First-principles data

crystal & space group & case & observed & functional & remark & result \\
\hline
FePtNi10 & #12 & - & - & HSE & - & net spin moment 1.04 μB per atom \\
PtPdSi & F-43m & - & - & DFT-LDA & - & volume per atom 14.9 Å³ per atom \\
Cs2Mg3Zr2S8 & #2 & - & - & r²SCAN & - & frequency of the lowest Γ-point optical mode (negative values denote imaginary frequencies) -41.04 cm^-1; one-third of the trace of the high-frequency dielectric tensor 4.579; directionally averaged long-wavelength refractive index 2.140 \\
Ti2Mo2Ru & #139 & - & - & HSE & - & frequency of the lowest Γ-point optical mode (negative values denote imaginary frequencies) 132.8 cm^-1 \\
InAuSb2 & #65 & - & - & r²SCAN & - & volume per atom 26.3 Å³ per atom \\
CsAuCdSe2 & #67 & (001) plane strained biaxially by +1.5% & - & GGA-PBEsol & - & frequency of the lowest Γ-point optical mode (negative values denote imaginary frequencies) 25.50 cm^-1; one-third of the trace of the high-frequency dielectric tensor 5.883; directionally averaged long-wavelength refractive index 2.425 \\
Sc3AlN4 & Cmmm & -1.5% biaxial strain in the (001) plane & - & r²SCAN & - & computed energy gap 0.54 eV \\
In2GaAl2P5 & #119 & +0.75% shear deformation between [110] and [001] & - & HLE17 & - & computed direct gap E_g,dir 1.920 eV \\
indium monosulfide (InS) & #58 & (010) plane strained biaxially by -3% & InS (Pnnm): a = 4.443, b = 10.642, c = 3.94 Å (diffraction, on the paper's own axes); unstrained InS (orthorhombic, Pnnm): density 5.2 g/cm³ (298 K) & r²SCAN & - & a-axis lattice constant 4.566 angstrom; length of lattice vector b 10.78 angstrom; cell parameter along the c axis 3.844 angstrom; mass per unit volume 5.153 g/cm³; mean distance to the closest neighbouring atom 2.533 angstrom; shortest center-to-vertex distance in the S coordination polyhedron 2.533 angstrom \\
tau-manganese aluminum & #123 & (110) plane strained biaxially by -1.6% & unstrained MnAl (τ (L1_0), P4/mmm): density 5.2 g/cm³; unstrained MnAl (τ, tetragonally distorted CsCl type, P4/mmm): a = 2.77, c = 3.54 Å & r²SCAN & - & a-axis lattice constant 2.710 angstrom; cell parameter along the c axis 3.594 angstrom; mass per unit volume 5.157 g/cm³; mean distance to the closest neighbouring atom 2.607 angstrom; shortest center-to-vertex distance in the Al coordination polyhedron 2.607 angstrom; distance from aluminum to the furthest atom in its first coordination sphere 2.710 angstrom \\
platinum(II) sulfide (PtS) & #131 & - & volume 18.36 Å³/atom (diffraction) & DFT-LDA & - & volume per atom 17.9 Å³ per atom \\
Sr2Li2CoO2S2 & #139 & under uniaxial strain of +0.75% in the [001] direction & - & MACE-MPA-0 (machine-learned potential) & doubtful: it relaxed to a cell whose proportions differ from the given one's by over 8% & frequency of the lowest Γ-point optical mode (negative values denote imaginary frequencies) 76.46 cm^-1 \\
HfSn2S4Se2 & P-3m1 & - & - & HSE06+D3(BJ) & - & ΔE_f -0.97 eV per atom \\
CdSc4Zr & #123 & - & - & GGA-PBEsol & - & volume per atom 22.5 Å³ per atom \\
In4Se3S & R3m & - & - & HSE06+D3(BJ) & - & ΔE_f -0.62 eV per atom \\
LaNiBN & #129 & - & volume 13.29 Å³/atom (diffraction) & PET-OMAD-S (machine-learned potential) & - & volume per atom 12.8 Å³ per atom \\
Li2TlGaS4 & #82 & - & - & r2SCAN+D4 & - & reciprocal of the direction-averaged inverse hole effective mass 0.874 mₑ \\
HfZrGeN & #187 & - & - & GGA-PBEsol & without LO-TO splitting & highest-frequency Γ mode without LO–TO splitting 539 cm^-1 \\
Ti3Ir2NiSi3 & P-62m & - & - & GGA-PBEsol & - & electronic DOS in a window of about ±0.2 eV centered on the Fermi energy 0.876 states/eV per atom; Voigt–Reuss–Hill shear modulus 78.16 GPa; aggregate Young's modulus Y (VRH) 208.9 GPa; single-crystal elastic constant C11 328.2 GPa; single-crystal elastic constant C12 202.6 GPa; single-crystal elastic constant C13 144.9 GPa \\
Sr2CaPd3Si6 & #12 & lattice fixed to that of Sr2CaNi3Si6 & - & r²SCAN & - & mean distance to the closest neighbouring atom 2.534 angstrom; avg. NN distance at the Pd site (6 neighbors) 2.374 angstrom \\
Mn2CoGe & F-43m & +1.5% uniaxial strain along [001], other dimensions held & - & GGA-PBEsol & doubtful; without LO-TO splitting & highest-frequency Γ mode without LO–TO splitting 262 cm^-1 \\
Sr2CdH6 & #225 & - & - & r2SCAN+D3(BJ) & - & frequency of the lowest Γ-point optical mode (negative values denote imaginary frequencies) -268.8 cm^-1; one-third of the trace of the high-frequency dielectric tensor 5.103; directionally averaged long-wavelength refractive index 2.259; extraordinary minus ordinary refractive index 0.000 \\
SrSi4O9 & #188 & - & - & GGA-PBEsol & - & computed energy gap 4.49 eV \\
ordered Mg0.5Zn0.5Ga3 & #123 & - & - & r²SCAN & - & a-axis lattice constant 4.031 angstrom; cell parameter along the c axis 8.556 angstrom; mass per unit volume 6.067 g/cm³; mean distance to the closest neighbouring atom 2.851 angstrom \\
wurtzite zinc telluride & - & (10-10) plane strained biaxially by +2.4% & unstrained ZnTe (P63mc): volume 27.59 Å³/atom (diffraction) & r²SCAN & - & volume per atom 29.5 Å³ per atom \\
In2Al5As4Bi3 & R3m & - & - & GGA-PBEsol & without LO-TO splitting & highest-frequency Γ mode without LO–TO splitting 353 cm^-1 \\
zinc-blende BeS & F-43m & +2% biaxial strain in the (110) plane & unstrained BeS (F-43m): band gap 5.5 eV & DSH & - & computed energy gap 4.55 eV \\
KCuS & #187 & - & - & DFT-LDA & - & single-crystal elastic constant C13 19.80 GPa; single-crystal elastic constant C33 68.28 GPa; single-crystal elastic constant C44 22.08 GPa; Voigt-Reuss-Hill Poisson ratio ν_VRH 0.254; aggregate compressional wave velocity V_P 5.141 km/s; polycrystalline transverse sound velocity 2.951 km/s \\
Y2AgAuTe & #187 & - & - & TM & - & ΔE_f -0.74 eV per atom \\
HgZn3SeTe3 & #160 & - & - & GW (G₀W₀@r2SCAN) & - & computed energy gap 0.73 eV \\
Ac2AlInTe4 & #6 & - & - & DFT-LDA & - & volume per atom 30.8 Å³ per atom \\
Pt5In & #189 & (0001) plane strained biaxially by -0.8% & - & r²SCAN & - & perpendicular strain ε_⊥ along the (0001) normal 0.989 % \\